GaScN2 (space group P-4m2) was studied in DFT (LDA), where its volume equals 12.5 Å3/atom. Within DFT-PBE, B1 BeTe is found to have a volume of 18.8 Å3/atom. Ge4Si4Ti3Zr (space group C2, No. 5) (uniaxial strain ε = +1% along [001]) was studied in DFT-PBEsol, where its volume equals 15.3 Å3/atom. ZnCd2Hg3S3Te3 (space group Cm) (-0.5% biaxial strain in the (001) plane) was studied in Stillinger-Weber (force field), where its volume equals 28.1 Å3/atom. Within PET-MAD-S 1.6 (machine-learned potential), ordered AlW0.5Mo0.5 (space group C2/m, No. 12) ((001) in-plane biaxial strain of +2%) is found to have a volume of 15.6 Å3/atom. GaAlBi2 (space group R3m) was studied in DFT-PBE, where its volume equals 33.5 Å3/atom. Within DFT-PBE, GaAl5As6 (space group Cm) (-1% uniaxial strain along [100]) is found to have a volume of 23.5 Å3/atom. Within SevenNet-l3i5 (machine-learned potential), NTi (space group P63/mmc, No. 194) is found to have a volume of 9.7 Å3/atom. Experimentally, NTi (Fm-3m) has a volume of 9.49 Å³/atom (diffraction). HfSi2 (space group Immm, No. 71) was studied in MACE-MPA-0 (machine-learned potential) (remark: doubtful: it relaxed to a cell whose proportions differ from the given one's by over 8%), where its volume equals 16.1 Å3/atom. In experiments on HfSi2 (Cmcm), the volume is 16.23 Å³/atom (diffraction). Within PBE+U, ErEuLuO4 (space group Pnma, No. 62) is found to have a volume of 14.3 Å3/atom. Within CHGNet 0.3.0 (machine-learned potential), spinel CdCr2Se4 (uniaxial strain ε = -2% along [111]) is found to have a volume of 22.8 Å3/atom. Experiment gives unstrained CdCr2Se4 (Fd-3m) a volume of 22.12 Å³/atom (diffraction). Within DFT-PBEsol, AlAs3Ga6P4 (space group R3m, No. 160) is found to have a volume of 21.2 Å3/atom. CuPt-ordered In0.5Ga0.5Sb was studied in RPBE, where its volume equals 34.5 Å3/atom. Within PET-MAD-S 1.6+D3(BJ) (machine-learned potential), 21R-CSi is found to have a volume of 10.2 Å3/atom. In the lab, CSi (P3m1) shows a volume of 10.33 Å³/atom (diffraction). Bi2Cu4Na (space group R-3m, No. 166) was studied in MACE-MPA-0 (machine-learned potential) (remark: doubtful: it relaxed to a cell whose proportions differ from the given one's by over 8%), where its volume equals 21.5 Å3/atom. Within DFT-PBEsol, ScVGa2 (space group Pmmm) is found to have a volume of 15.5 Å3/atom.